DFT results

compound & space group & system & theory & remark & result & experiment \\
\hline
La$_5$BaS$_8$ & I-4, #82 & - & r2SCAN+SOC & - & atomic volume 24.8 Å³ per atom & - \\
Ti$_2$NaCl$_6$ & P-31m, #162 & - & r2SCAN meta-GGA & - & atomic volume 23.6 Å³ per atom & - \\
Rh$_2$Ir$_2$ZrY$_3$ & P4mm, #99 & - & optPBE-vdW & doubtful: it includes the strain energy of another functional's geometry & formation enthalpy -0.90 eV per atom & - \\
AlCuCoRu & P4mm, #99 & under +1.5% shear between [001] and [110] & MACE-MPA-0 (machine-learned potential) & - & ΔE vs. the undeformed cell 1.092 meV/atom; σ$_{shear}$ 1.869 GPa & - \\
AgAu & P2$_1$/m, #11 & - & HSE06 hybrid DFT & - & atomic volume 17.6 Å³ per atom & - \\
CrB-type YSi & - & under +2.25% shear between [001] and [010] & WC & - & theoretical E$_g$ 0.00 eV & unstrained YSi (Cmcm): band gap 0 eV (metallic, no gap) \\
MnMo7 & P4/mmm & +1.6% biaxial strain in the (100) plane, other dimensions held & DFT (PBEsol) & - & net spin moment 0.21 μB/atom & - \\
RhLiSe$_2$ & P-3m1, #164 & at p = 4 GPa & r2SCANh & - & theoretical E$_g$ 1.10 eV & - \\
cubic PdS$_2$ & - & at p = 4 GPa & DFT (PBEsol) & - & reflectance at 589 nm 32.23 %; refractive index n (λ = 589 nm) 3.038; refractive index n (λ = 193 nm) 2.012; extinction coefficient κ (λ = 193 nm) 1.190 & - \\
Sb$_4$As$_2$TeS$_3$ & Cm, #8 & +0.8% [010] uniaxial strain & r2SCAN+D3(BJ) & - & theoretical E$_g$ 0.33 eV & - \\
Cr$_2$La$_2$CSi$_2$ & I4/mmm, #139 & - & vdW-DF3-opt2 & - & electronic density of states near the Fermi level (within about 0.2 eV) 0.894 states/eV per atom & - \\
Cr3Al4 & I4/mmm & -2.4% biaxial strain in the (001) plane & SCAN & - & atomic volume 13.0 Å³ per atom & - \\
Al$_3$Ga$_2$PAs$_4$ & Imm2, #44 & cell parameters taken from In$_2$Al$_3$PAs$_4$ & r2SCAN meta-GGA & - & average nearest-neighbor distance 2.504 Å; mean bond length between the Ga site and its 4 nearest neighbours 2.514 Å & - \\
CaZn3Se3Te & R3m & - & PET-OMAD-S (machine-learned potential) & without LO-TO splitting & top zone-centre optical mode 264 1/cm & - \\
D022 VAl3 & I4/mmm & -1% biaxial strain in the (110) plane & r2SCAN meta-GGA & - & electronic density of states near the Fermi level (within about 0.2 eV) 0.210 states/eV per atom; Fermi velocity averaged over the Fermi surface 2.031 10⁵ m/s; ΔE vs. the undeformed cell 3.286 meV/atom; average in-plane normal stress (+ tensile, − compressive) -3.663 GPa & - \\
MnCdSSe & Pmm2, #25 & alternating spin-up and spin-down (110) planes & r2SCAN meta-GGA & doubtful: it includes the strain energy of another functional's geometry & ΔE vs. FM start -87.52 meV per Mn atom & - \\
BiSnIn & Cm, #8 & - & DFT (PBEsol) & - & unit cell dimension a 7.368 Å; lattice parameter b 4.219 Å; unit-cell edge length c 6.328 Å; crystal density 8.079 g/cm³; average nearest-neighbor distance 3.080 Å; lattice parameter β (conventional cell) 112.4 deg & - \\
MnCdSe$_2$ & Cm, #8 & ε$_{biax}$ = +1.6% in the (001) plane & PBE0 & - & theoretical E$_g$ 2.68 eV & - \\
Ba3Bi2Se7 & I4/mmm & - & DFT-LDA & - & theoretical E$_g$ 0.00 eV & - \\
CuCd$_4$O$_5$ & I4/m, #87 & - & HSE06 hybrid DFT & - & largest local magnetic moment (spin contribution) 0.742 μB & - \\
Mg2Zn5STe6 & Cm & - & vdW-DF-cx & - & electron effective mass m* 0.13 m₀ & - \\
CuAlS$_2$ & R-3m, #166 & - & DFT (PBEsol) & - & atomic volume 18.3 Å³ per atom & CuAlS2 (I-42d): volume 18.38 Å³/atom (diffraction) \\
FeCr$_3$ & P6$_3$/mmc, #194 & - & AM05 & - & electronic density of states near the Fermi level (within about 0.2 eV) 1.890 states/eV per atom & - \\
Cr$_2$N & P4$_2$/mnm, #136 & - & r2SCAN+rVV10 & - & formation enthalpy -0.23 eV per atom & Cr2N (hexagonal, P-31m): formation enthalpy -25.2 kcal/mol \\
Mg$_5$Hg$_3$S$_7$Se & P3m1, #156 & ε$_{biax}$ = +2% in the (0001) plane & PBE0@PBE & - & theoretical E$_g$ 2.16 eV & - \\
fcc Cu & - & -1.5% [001] uniaxial strain & DFT (PBEsol) & - & atomic volume 11.4 Å³ per atom & unstrained Cu (Fm-3m): volume 11.81 Å³/atom (diffraction) \\
Ni$_2$PtCo$_3$ & P2/m, #10 & - & PET-OMat-S (machine-learned potential) & without LO-TO splitting & top zone-centre optical mode 270 1/cm & - \\
BiCu$_2$In$_2$Sb & P-4m2, #115 & - & DFT-LDA & - & polycrystalline shear modulus in the Voigt-Reuss-Hill approximation 9.56 GPa; isotropic Young's modulus in the Voigt–Reuss–Hill (VRH) scheme 27.58 GPa; C11 91.30 GPa; C12 84.56 GPa; C13 61.69 GPa; C33 116.4 GPa & - \\
NiAs-type NbS & P63/mmc & - & LDA+SOC & - & theoretical E$_g$ 0.00 eV & - \\
Bi$_2$Al$_2$Au$_5$Co & P3m1, #156 & - & r2SCAN meta-GGA & - & electronic density of states near the Fermi level (within about 0.2 eV) 0.415 states/eV per atom & - \\
Ti$_3$Zr$_2$Ge$_4$ & P2$_1$/c, #14 & ε$_{biax}$ = +2.4% in the (001) plane & DFT (PBEsol) & - & atomic volume 17.3 Å³ per atom & - \\
Ga$_2$ZnMg$_3$P$_2$N$_8$ & P1, #1 & - & r2SCAN meta-GGA & - & hole eff. mass (directional harmonic avg.) 1.336 m₀ & - \\